We ran DFT (r2SCAN) on Pt2Ir in I4/mmm and found that its states at Fermi level with spin-orbit coupling is 1.61 per eV per atom and its cohesive energy with spin-orbit coupling is 5.48 eV/atom.
When Cu3SmBa2O6 in P4/mmm is calculated with r2SCAN+U, the electrons per atom (filled shells, Ba 5p) is 5.9, the band centre from the valence band top (filled shells, Ba 5p) is -11.42 eV, the electrons per atom (filled shells, Sm 5d) is 1.3, the band centre from the valence band top (filled shells, Sm 5d) is -3.55 eV, the electrons per atom (filled shells, Cu 3d) is 9.4 and the band centre from the valence band top (filled shells, Cu 3d) is -3.49 eV.
When MgVC2O6 in R-3 is calculated with r2SCAN+U, the quadrupole coupling size (V) is 0.737 MHz, the highest NQR line (V) is 0.158 MHz, the field gradient Vzz (C) is 3.00 ×10²¹ V/m², the field gradient's asymmetry (C) is 0.00, the field gradient Vzz (O) is 12.4 ×10²¹ V/m² and the field gradient's asymmetry (O) is 0.89.
When IrBaH5 in Pna2_1 is calculated with DFT (r2SCAN), the electron mass (along c) is 0.58 m_e, the electron mass (along b) is 1.4 m_e and the electron mass (along a) is 4.5 m_e.
We ran DFT (r2SCAN) on PdAgF4 in I4/mcm and found that its nearest neighbours (Pd–F) is 1.95 Å and its nearest neighbours (Ag–F) is 2.44 Å.
When Cr2GaC in R3m is calculated with DFT (r2SCAN), the volume is 11.4 Å³/atom.
We ran r2SCAN+U on AcCu3Li4F12 in Im-3 and found that its volume is 10.6 Å³/atom.
We ran r2SCAN+rVV10 on C14H15ClN2O2S in P-1 and found that its quadrupole coupling size (Cl) is 68.5 MHz and its highest NQR line (Cl) is 34.3 MHz.
We ran hybrid DFT (HSE06) on bismuth chromite in R-3c and found that its computed least direct gap is 2.65 eV and its computed band gap with spin-orbit coupling is 2.32 eV. In experiments on BiCrO3 (monoclinic distorted perovskite, C2/c), the band gap is 1.4 eV (powder, soft X-ray emission and absorption).
We ran r2SCAN+rVV10 on CaAu2SnSe4 in I222 and found that its energy above hull is 93 meV/atom, its cohesive energy is 3.69 eV/atom, its density is 6.65 g/cm³ and its formation energy with spin-orbit coupling is -0.666 eV/atom.
We ran DFT (r2SCAN) on LaBS3 in Pna21 and found that its bulk over shear modulus is 2.29, its longitudinal sound speed is 4.78 km/s, its transverse sound speed is 2.51 km/s, its mean sound speed is 2.81 km/s, its Debye temperature is 301 K and its minimum lattice thermal conductivity is 0.71 W/(m K).
We ran r2SCAN shifted to the HSE06 gap on BaBiP2O8 in P-3 and found that its refractive index at 589 nm (across c) is 2.62 and its refractive index at 589 nm (along c) is 2.96.
When Ba2GaSi3 in Fmmm is calculated with DFT (r2SCAN), the interband ε2 (3 eV) is 11 and the interband ε2 (5 eV) is 8.7.
We ran DFT (r2SCAN) on Nb4Ta5Hf in P4/mmm and found that its energy of formation is 0.04 eV/atom.
We ran DFT (r2SCAN) on Np2LaLi3S6 in C2/m and found that its electron density of states mass is 1.1 m_e, its effective density of conduction states at 300 K is 2.8e+19 per cm³, its distance to the next conduction band of its spin is 0.00 eV, its hole mass is 13 m_e, its hole density of states mass is 11 m_e and its effective density of valence states at 300 K is 9.7e+20 per cm³.
When ScY3Ca3Se8 in R-3m is calculated with r2SCAN+rVV10, the unscreened plasma energy of free electrons is 3.18 eV, the least unscreened plasma energy over polarisations is 2.91 eV, the lowest plasmon is 1.41 eV, the width of clear window above plasmon is 1.68 eV, the sunlight absorbed by an opaque piece is 69 % and the daylight through a 10 nm film is 88 %.
When AuPO4 in I-4 is calculated with DFT (r2SCAN), the hole mass (in the ab plane) is 4.0 m_e and the hole mass (along c) is 5.4 m_e.
We ran r2SCAN shifted to the HSE06 gap on AlGaCdS4 in I-4 and found that its refractive index at 589 nm (across c) is 2.34 and its refractive index at 589 nm (along c) is 2.32.
When C4H6N4O8 in P-1 is calculated with r2SCAN+rVV10, the electron mass (at 9° from b) is 7.3 m_e, the electron mass (at 11° from the normal to the ab plane) is 13 m_e and the electron mass (at 17° from the normal to the bc plane) is 43 m_e.
When PbTl3Rb3O8 in R-3m is calculated with r2SCAN + spin-orbit coupling, the valence spin splitting is 0.00 meV, the valence spin splitting coefficient α is 0.00 eV Å, the conduction spin splitting is 0.00 meV and the conduction spin splitting coefficient α is 0.00 eV Å.
We ran DFT (r2SCAN) on Ag2CaGe in Cmc2_1 and found that its volume is 20.6 Å³/atom.
We ran DFT (r2SCAN) on AlVO4 in P-1 and found that its elastic constant (C11) is 228 GPa, its elastic constant (C12) is 87.4 GPa, its elastic constant (C13) is 70.4 GPa, its elastic constant (C22) is 224 GPa, its elastic constant (C23) is 83.3 GPa and its elastic constant (C33) is 182 GPa.
When FeMnMo in Imma is calculated with DFT (r2SCAN), the volume is 12.8 Å³/atom.
We ran DFT (r2SCAN) on Zn7Cu3 in C2/m and found that its elastic constant (C44) is 79.0 GPa, its elastic constant (C55) is 22.8 GPa, its elastic constant (C66) is 73.9 GPa, its elastic constant (C15) is 20.8 GPa, its elastic constant (C25) is 8.4 GPa and its elastic constant (C35) is -27.8 GPa.
When Al6Ni6Y in Immm is calculated with DFT (r2SCAN), the volume is 13.3 Å³/atom.
We ran r2SCAN+U on CoCu3K2F12 in P-1 and found that its other spins edge below the valence band top is 0.50 eV and its other spins edge above the conduction band bottom is 0.81 eV.
We ran r2SCAN+rVV10 on RbGaPo2 in I4/mcm and found that its distance to the next valence band is 0.00 eV.
When GaNi3Mg2 in R-3m is calculated with DFT (r2SCAN), the electrons per atom (filled shells, Ni 3d) is 9.0, the band centre from the Fermi level (filled shells, Ni 3d) is -1.72 eV, the electrons per atom (filled shells, Ga 4s) is 1.4, the band centre from the Fermi level (filled shells, Ga 4s) is -7.29 eV, the electrons per atom (filled shells, Ga 4p) is 3.0 and the band centre from the Fermi level (filled shells, Ga 4p) is -3.77 eV.
When Ga4RhRu2Y in R-3m is calculated with DFT (r2SCAN), the bulk modulus is 135 GPa.
When AcNaTe2O8 in I-4 is calculated with hybrid DFT (HSE06), the computed least direct gap is 4.29 eV, the computed band gap with spin-orbit coupling is 4.25 eV and the computed least direct gap with spin-orbit coupling is 4.25 eV.
When Sc5Ga2Sn2 in Cmce is calculated with DFT (r2SCAN), the electrons per atom (filled shells, Sc 3d) is 1.8, the band centre from the Fermi level (filled shells, Sc 3d) is -1.43 eV, the electrons per atom (filled shells, Ga 4s) is 1.2, the band centre from the Fermi level (filled shells, Ga 4s) is -6.36 eV, the electrons per atom (filled shells, Ga 4p) is 2.8 and the band centre from the Fermi level (filled shells, Ga 4p) is -1.85 eV.
When K4V2S7 in C2/m is calculated with r2SCAN+rVV10, the electron density of states mass is 6.2 m_e, the effective density of conduction states at 300 K is 3.9e+20 per cm³, the distance to the next conduction band is 0.00 eV, the hole mass is 0.73 m_e, the hole density of states mass is 1.1 m_e and the effective density of valence states at 300 K is 2.8e+19 per cm³.